Computed values

Calculations on Sr2CoMoO6 (space group Fm-3m) with r²SCAN+U yield a volume of 12.4 Å³/atom. With r²SCAN+rVV10, we obtain for Rb₂CaMgI₆ (space group Fm3̄m) a volume of 41.7 Å³/atom. Calculations on MnPdO$_4$ (space group No. 14) with r²SCAN+U+rVV10 yield a volume of 9.8 Å³/atom. Calculations on MnCoP (space group No. 129) with r²SCAN+rVV10 yield a volume of 12.0 Å³/atom. As measured, MnCoP (Pnma) has a volume of 11.64 Å³/atom (diffraction). Calculations on NaGa$_2$H$_7$ (space group No. 4) with DFT-r2SCAN yield a volume of 14.4 Å³/atom. Calculations on monoclinic europium diiodide with r²SCAN+rVV10 yield a volume of 39.8 Å³/atom. Measurements on it find a volume of 41.04 Å³/atom (diffraction). With r²SCAN+D3, we obtain for BiIrS (space group P213) a volume of 19.4 Å³/atom. Calculations on BaIr$_2$Si$_2$ (space group No. 14) with r²SCAN+rVV10 yield a volume of 20.4 Å³/atom. Calculations on LiO3 (space group Imm2) with DFT-r2SCAN yield a volume of 9.7 Å³/atom. When LiO3 (Imm2) is measured, the volume is 9.78 Å³/atom (diffraction). Calculations on Li2BeCl4 (space group I-4) with DFT-PBE yield a volume of 21.6 Å³/atom. With r²SCAN+U, we obtain for Fe$_7$O$_{10}$ (space group No. 12) a volume of 11.1 Å³/atom. With DFT-HSE06, we obtain for CsCu$_2$Cl$_3$ (space group No. 63) a volume of 28.2 Å³/atom. Experimentally, it has a volume of 26.35 Å³/atom (diffraction).